DFT results

HfSSe (space group #156), two-dimensional (2D) nanosheet, 1 layer / LDA / E_f: -1.47 eV atom⁻¹
ordered Hf0.5Ti0.5O2 (space group #11) / r2SCAN (remark: doubtful: it includes the strain energy of another functional's geometry) / E_f: -3.50 eV atom⁻¹ [expt.: HfTiO4 (orthorhombic alpha-PbO2 type, disordered, Pbcn): formation enthalpy -2034 kJ/mol (powder, 298 K, oxide-melt solution calorimetry with tabulated oxide enthalpies)]